monoclinic Na1 S8 V6 (space group P2, #3) was studied in r2SCAN meta-GGA, where its largest atomic moment equals 2.13 μB, its magnetisation equals 0.00 T and its size of the spin polarisation at Fermi level equals 0.00 %.

Within r²SCAN+U, triclinic Mn15 O48 Si17 (space group P1, #1) (remark: the magnetic order is undecided) is found to have a largest atomic moment of 4.23 μB, a magnetisation of 0.06 T and a lead of parallel spins over the best other order of -12 meV per magnetic atom.

cubic Mn4 Se8 Sn1 (space group F-43m, #216) was studied in r2SCAN meta-GGA, where its largest atomic moment equals 3.88 μB, its magnetisation equals 0.59 T, its size of the spin polarisation at Fermi level equals 83 % and its lead of parallel spins over the best other order equals 28 meV per magnetic atom.

Within r²SCAN+U, triclinic Al3 Mo4 O20 Ta1 (space group P-1, #2) is found to have a largest atomic moment of 0.74 μB, a magnetisation of 0.00 T and a lead of parallel spins over the best other order of -1 meV per magnetic atom.

tetragonal As2 Mn7 Mo1 (space group P4mm, #99) was studied in r2SCAN meta-GGA, where its largest atomic moment equals 3.72 μB, its magnetisation equals 0.00 T and its size of the spin polarisation at Fermi level equals 0.00 %.

HfFeP (space group Pnma) was studied in r2SCAN meta-GGA (remark: the magnetic order is undecided), where its largest atomic moment equals 1.29 μB, its magnetisation equals 0.00 T, its size of the spin polarisation at Fermi level equals 0.00 % and its lead of parallel spins over the best other order equals -3 meV per magnetic atom.

PdCrO4 (space group Cmmm) was studied in r2SCAN meta-GGA, where its largest atomic moment equals 1.56 μB, its magnetisation equals 0.00 T and its lead of parallel spins over the best other order equals -21.4 meV per magnetic atom.

IrCu3 (space group I4132) was studied in r2SCAN meta-GGA (remark: the magnetic order is undecided), where its largest atomic moment equals 0.30 μB, its magnetisation equals 0.08 T, its size of the spin polarisation at Fermi level equals 2 % and its lead of parallel spins over the best other order equals 2 meV per magnetic atom.

hexagonal Sc1 Te3 V2 (space group P6322, #182) was studied in r²SCAN+rVV10, where its largest atomic moment equals 2.61 μB, its magnetisation equals 0.17 T, its size of the spin polarisation at Fermi level equals 61 % and its lead of parallel spins over the best other order equals -27 meV per magnetic atom.

Within r2SCAN meta-GGA, trigonal Bi1 Gd3 O6 (space group P-3m1, #164) is found to have a largest atomic moment of 6.84 μB, a magnetisation of 0.00 T and a lead of parallel spins over the best other order of -4 meV per magnetic atom.

Within r2SCAN meta-GGA, MnCoNiGa (space group P42/mmc) is found to have a largest atomic moment of 3.39 μB, a magnetisation of 1.24 T, a size of the spin polarisation at Fermi level of 49 % and a lead of parallel spins over the best other order of 108 meV per magnetic atom. Experiment gives MnCoNiGa (F-43m) a saturation moment per atom of 1.117 μB (5 K, SQUID magnetometry).

Within r2SCAN meta-GGA, cubic As6 Mg4 Ni1 Rh6 (space group Im-3m, #229) is found to have a largest atomic moment of 0.53 μB, a magnetisation of 0.00 T, a size of the spin polarisation at Fermi level of 0.00 % and a lead of parallel spins over the best other order of -8 meV per magnetic atom.

rhombohedral C2 Fe1 O6 Rb1 (space group R3, #146) was studied in r²SCAN+U+rVV10, where its largest atomic moment equals 4.05 μB, its magnetisation equals 0.00 T and its lead of parallel spins over the best other order equals -15 meV per magnetic atom.

hexagonal Fe12 Mg1 Sn12 (space group P6/mmm, #191) was studied in r2SCAN meta-GGA (remark: the magnetic order is undecided), where its largest atomic moment equals 2.70 μB, its magnetisation equals 0.78 T, its size of the spin polarisation at Fermi level equals 12 % and its lead of parallel spins over the best other order equals 0.5 meV per magnetic atom.

Within r2SCAN meta-GGA, rhombohedral Co1 Cu4 Ni2 (space group R-3m, #166) (remark: the magnetic order is undecided) is found to have a largest atomic moment of 2.02 μB, a magnetisation of 0.48 T, a size of the spin polarisation at Fermi level of 53 % and a lead of parallel spins over the best other order of 0.0 meV per magnetic atom.

Within r2SCAN meta-GGA, rhombohedral Pd1 Pt4 (space group R-3m, #166) (remark: the magnetic order is undecided) is found to have a largest atomic moment of 0.34 μB, a magnetisation of 0.22 T, a size of the spin polarisation at Fermi level of 22 % and a lead of parallel spins over the best other order of 2 meV per magnetic atom.